r2SCAN run on fcc Ba, (111)-oriented surface, t_film = 10.7 Å finished: surface energy = 0.32 J/m²
LDA run on Ge3Si3N8 (space group R3), neutral Ge-on-Si antisite, 28-atom cell, from the pure elements (remark: doubtful: it includes the strain energy of another functional's geometry) finished: formation energy = 2.12 eV
r2SCAN+D3(BJ) run on Pd₃P₂S₈ (space group P3̄m1) finished: lattice constant a = 6.866 Å, lattice constant c = 7.227 Å, density = 3.589 g/cm³, mean distance to the nearest neighbour = 2.100 Å, mean spacing of the layers = 7.227 Å [lab value: a = 6.836, c = 7.239 Å (diffraction)]
r2SCAN+rVV10 run on BiSb₃Se₂Te₄ (space group P1), neutral Te vacancy (next to 1 Bi and 5 Sb), 30-atom supercell, elemental reference states (remark: doubtful: it includes the strain energy of another functional's geometry) finished: formation energy = 1.56 eV
PET-OMAD-S (machine-learned potential) run on Ti₂CSi (space group Imm2), (100)-oriented surface, t_film = 8.8 Å finished: surface energy = 2.32 J/m²
r2SCAN run on diamond cubic Si (space group Fd-3m), (111) surface, 18.8 Å film, hydrogen-capped finished: ionization potential = 4.88 eV
PBEsol run on GaTe, neutral Te vacancy in a sheet, cell size N_atoms = 36 (remark: doubtful) finished: ionization potential = 5.23 eV
SevenNet-0 (machine-learned potential) run on La₂InGaO₆ (space group R3̄) finished: volume = 13.3 Å³ per atom